Simulation summary

Calculations on As1 Cl1 Hg2 [Pmma] with r2SCAN+rVV10 yield a formation enthalpy of -0.3 eV per atom.
Calculations on Ga1 Na1 O2 [R$\bar{3}$m] with r2SCAN yield a calculated lowest direct bandgap of 4.13 eV.
Calculations on SrY3Te4 [Pm-3m] with r2SCAN yield a minimum ħω_p over polarizations of 4.81 eV, a solar absorptance α$_{s}$ (flat surface) of 50 %, a negative of the ratio of the real to the imaginary part of the permittivity at 633 nm of 0.28 and a 633 nm reflectivity of 26 %.
Calculations on Be1 Li6 O4 [Fd$\bar{3}$m] (temperature: 300, bands: hse06, carriers: holes, doping: 19) with derived from HSE06 and from r2SCAN's bands fitted to HSE06's (with spin-orbit coupling) yield a calculated electronic band gap E$_{g}$ with SOC included of 6.85 eV.
With r2SCAN, we obtain for ordered Ge$_{0.5}$Si$_{2.5}$P$_{2}$ [Imm2] an electron effective mass for density of states calculations of 0.52 mₑ, a minimum directional electron effective mass of 0.14 mₑ, an electron effective mass in the heaviest direction of 1.61 mₑ, a CB to CB+1 separation ΔE at the CBM k-point of 0.51 eV, a hole density-of-states effective mass of 0.78 mₑ and a minimum eigenvalue of the hole effective-mass tensor of 0.12 mₑ.
Calculations on Ba2BiO4 [I4/mmm] with r2SCAN yield a magnetic moment of 0.0 μB per atom.
Calculations on Ca1 Hf1 S3 [Cmcm] (gap: HSE06, wavelength: 589, thickness: 500) with an independent-particle absorption spectrum (PBEsol, shifted to HSE06's gap) yield a calculated optical absorption edge minus bandgap of 0.75 eV, a refractive index at a wavelength of 589 nm of 3.27 and a birefringence (λ = 589 nm) of 0.520.
In experiments on PbBr2 (Pnma), the formation enthalpy is -277.4 kJ/mol, or -0.9584 eV/atom (298 K). Calculations on PbBr2 [I41/amd] with r2SCAN yield a formation enthalpy of -1.0 eV per atom.
Calculations on M-type LuTaO$_{4}$ [C2/c] with HSE06 yield a calculated lowest direct bandgap of 5.88 eV.
With rev-vdW-DF2, we obtain for B1 Br2 Zr2 [P$\bar{3}$m1] a V/N of 21 Å³/atom.
Calculations on TlLaO2 [Fd-3m] with r2SCAN yield a formation enthalpy of -2.4 eV per atom.
With r2SCAN, we obtain for Au1 Na1 Te1 [Pnma] a high-frequency relative permittivity of 6.42, a frequency of the softest optical mode at the Brillouin-zone center of 17 1/cm and a maximum zone-center phonon frequency with LO-TO splitting of 202 1/cm.
Calculations on Sn3SeS2 [P21] with HSE06 yield a magnetic moment of 0.0 μB per atom.
With a symmetry test for piezoelectricity, we obtain for Ag1 Ga2 H1 O4 [R$\bar{3}$m] a maximum shear piezoelectric coefficient of 0.0 pC/N.
With r2SCAN+D4, we obtain for Cl3 N3 Ti1 [P$\bar{1}$] a calculated lowest direct bandgap of 2.66 eV.
Calculations on Li2CaSn [Fm-3m] with r2SCAN+rVV10 (remark: only rough, in a semimetal) yield an ω$_{p}$,mid/ω$_{p}$,max (principal values) of 1.
With r2SCAN, we obtain for Li3NbS4 [P-43m] a magnetic moment of 0.0 μB per atom.
With r2SCAN, we obtain for filled β-Mn-type Mo$_{3}$Re$_{2}$C a V/N of 14 Å³/atom.
Calculations on RbTaB6O12 [R3] with r2SCAN+rVV10 yield a V/N of 13 Å³/atom.
With HSE06, we obtain for Na2 O6 Rb4 [Immm] a calculated band gap of 3.5 eV.
With HSE06, we obtain for LiVMo3O12 [Pm] a calculated lowest direct bandgap of 3.87 eV.
With r2SCAN, we obtain for Ag1 Se2 Tb1 [P2$_{1}$2$_{1}$2$_{1}$] a r2SCAN electronic dielectric constant of 7.77.
Experiment gives Mg3BN3 (P63/mmc) a volume of 12.46 Å³/atom (diffraction). Calculations on Mg3BN3 [P4/mmm] with r2SCAN+rVV10 yield a V/N of 11 Å³/atom.
With r2SCAN, we obtain for Ba4Pb3O10 [Cmce] a magnetic moment of 0.0 μB per atom.